{"formula": "Mo3Ni2", "sg": "C2/m", "xc": "EAM (force field)", "modulus of rigidity (Hill average) [GPa]": 76.08, "Young's modulus E in the Hill approximation [GPa]": 196.6, "maximum zone-centre vibrational frequency of the computational cell [cm-1]": 268.2, "Poisson's ratio (Hill)": 0.292, "vL (polycrystal) [km/s]": 5.246, "speed of sound (shear waves, polycrystal) [km/s]": 2.844}
{"formula": "MgRuN2", "sg": "R3m", "xc": "r²SCAN+rVV10", "computed VBM–CBM gap [eV]": 0.0}
{"formula": "orthorhombic Ta2O5(010) surface", "sg": "Cmmm, No. 65", "case": "6.5 Å thin film", "xc": "WC", "remark": "doubtful: it includes the strain energy of another functional's geometry", "E_surf [J m⁻²]": 0.8}
{"formula": "rock-salt PbSe(001) surface", "sg": "Fm-3m, No. 225", "case": "12.4 Å thin film", "xc": "r2SCAN", "E_surf [J m⁻²]": 0.2}
{"formula": "Au", "sg": "Fm-3m", "xc": "PBEsol", "volume per atom [Å³/atom]": 17, "measured": "volume 16.96 Å³/atom (diffraction)"}
{"formula": "Ta3Mo2", "sg": "Fmmm", "case": "(010) surface, 6.9 Å film", "xc": "r²SCAN+rVV10", "average DOS within approximately ±0.2 eV of the Fermi level [states/eV per atom]": 1.033}
{"formula": "NaCl-type YSb", "case": "substitutional silicon on the antimony site, substitution level 1/16", "xc": "PBEsol", "unit-cell edge length a [angstrom]": 6.098, "average bond length at the dopant site (6 nearest neighbors) [angstrom]": 2.940, "per-atom volume change ΔV/V0 [%]": -1.076}
{"formula": "tetragonal ordered Sc0.5In0.5N(110) surface", "sg": "P4/mmm, No. 123", "case": "4.5 Å thin film", "xc": "SevenNet-0 (machine-learned potential)", "E_surf [J m⁻²]": 0.8}
{"formula": "trigonal Li4S3O", "sg": "P3m1, No. 156", "xc": "MACE-MPA-0 (machine-learned potential)", "remark": "doubtful: the cell and its end members may not have kept one structure", "energy of mixing ΔE_mix (reference states: LiO and LiS, both in space group P63/mmc) [meV per atom]": 9.319}
{"formula": "monoclinic ordered Sn0.25Si0.25Ge0.5S2", "sg": "C2, No. 5", "xc": "PBEsol", "volume per atom [Å³/atom]": 24}
{"formula": "alpha-GeS", "case": "nanosheet, 1L nanosheet", "xc": "PBE0@PBE", "ionisation energy [eV]": 5.6, "measured": "GeS (orthorhombic (GeS-type, Pnma)): ionisation energy 5.7 eV (photoemission)"}
{"formula": "hexagonal LiRh(11-20) surface", "sg": "P-6m2, No. 187", "case": "7.9 Å thin film", "xc": "PBE", "computed VBM–CBM gap [eV]": 0.0, "measured": "bulk LiRh (P-6m2): band gap 0 eV (a metal, no gap)"}
{"formula": "HfTa2C3", "sg": "I4/mmm", "case": "(001) surface, 6.7 Å film", "xc": "PBEsol", "mean nearest-neighbor separation [angstrom]": 2.177, "distance between the top and bottom atomic planes of the slab [angstrom]": 4.629, "minimum atomic pair distance r_min [angstrom]": 2.101}
{"formula": "WSi2", "case": "(110) film, about 9 Å thick", "xc": "PBEsol", "E_vac − EF [eV]": 4.4}
{"formula": "MgCdTe2", "sg": "P3m1", "case": "(11-20) surface, 4.6 Å film", "xc": "WC", "ionisation energy [eV]": 5.8}
{"formula": "rhombohedral ordered Zr0.5Ti0.5N", "sg": "R-3m, No. 166", "case": "substitutional tungsten on the zirconium site, substitution level 1/7", "xc": "SevenNet-l3i5 (machine-learned potential)", "substitution energy [eV]": 3.6}
{"formula": "monoclinic PtPdTe4(010) surface", "sg": "P2_1/c, No. 14", "case": "10.2 Å thin film", "xc": "PBEsol", "mean nearest-neighbor separation [angstrom]": 2.674, "distance between the top and bottom atomic planes of the slab [angstrom]": 8.370, "minimum atomic pair distance r_min [angstrom]": 2.648}
{"formula": "rhombohedral ordered Sn0.5Ge0.5Se0.5Te0.5", "sg": "R3m, No. 160", "xc": "PBEsol", "min. optical phonon freq. at Γ (imag. as negative) [cm-1]": 68.97}
{"formula": "trigonal ordered Mg0.5Zn0.5Te(11-20) surface", "sg": "P3m1, No. 156", "case": "6.6 Å thin film", "xc": "PBEsol", "electron affinity (EA) [eV]": 3.4}
{"formula": "hcp Zn(10-10) surface", "sg": "P6_3/mmc, No. 194", "case": "9.1 Å thin film", "xc": "PBE", "average DOS within approximately ±0.4 eV of the Fermi level [states/eV per atom]": 0.321}
{"formula": "CdSn3O4", "case": "nanosheet", "xc": "PBE", "remark": "doubtful: a label or description may not fit the structure that was computed", "average DOS within approximately ±0.4 eV of the Fermi level [states/eV per atom]": 0.003}
{"formula": "MnZnCl4", "case": "nanosheet", "xc": "LDA", "ionisation energy [eV]": 6.2}
{"formula": "orthorhombic TaW", "sg": "Cmmm, No. 65", "xc": "PBE", "ΔEf [eV per atom]": -0.1}
{"formula": "monoclinic PbSn2O3", "sg": "P2_1/m, No. 11", "case": "nanosheet, 2 ML", "xc": "LDA", "computed VBM–CBM gap [eV]": 1.4}
{"formula": "tetragonal FeAg", "sg": "P4/mmm, No. 123", "xc": "LDA", "remark": "doubtful: it includes the strain energy of another functional's geometry", "enthalpy of mixing ΔH_mix with respect to pure Fm-3m silver and Fm-3m iron [meV per atom]": 496.7}
{"formula": "SrSbBr", "sg": "Fdd2", "case": "(100) surface, 6.2 Å film", "xc": "PBE", "remark": "doubtful: the cells may differ in a second way, such as a distortion that only some of them made, so their differences needn't come from the stated change", "ionisation energy [eV]": 4.1}
{"formula": "rock-salt NaF", "sg": "Fm-3m, No. 225", "case": "substitutional barium on the sodium site, substitution level 1/16", "xc": "PBEsol", "remark": "doubtful", "substitution energy [eV]": 1.4}
{"formula": "TaNbWC3", "sg": "I4mm", "case": "neutral W-on-Ta antisite, 30-atom cell, from the pure elements", "xc": "MACE-MPA-0 (machine-learned potential)", "energy of formation [eV]": 1.8}
{"formula": "hexagonal AgMg3(0001) surface", "sg": "P6_3/mmc, No. 194", "case": "9.7 Å thin film", "xc": "LDA (VWN)", "computed VBM–CBM gap [eV]": 0.0, "measured": "bulk AgMg3 (phase not stated): band gap 0 eV (metallic, no gap)"}
{"formula": "MoReSe2S2", "case": "nanosheet", "xc": "r2SCAN", "remark": "doubtful: it includes the strain energy of another functional's geometry", "alloy formation energy referenced to the corresponding MoReS4 and MoReSe4 sheets [meV per atom]": -1.692}
{"formula": "tetragonal Na2BaNBr", "sg": "P4/mmm, No. 123", "case": "substitutional cadmium on the sodium site, 25% Cd doping", "xc": "RPBE", "average DOS within approximately ±0.4 eV of the Fermi level [states/eV per atom]": 0.193}
{"formula": "Si3GeSn2", "sg": "P3m1", "xc": "revPBE", "remark": "doubtful: it includes the strain energy of another functional's geometry", "ΔEf [eV per atom]": 0.2}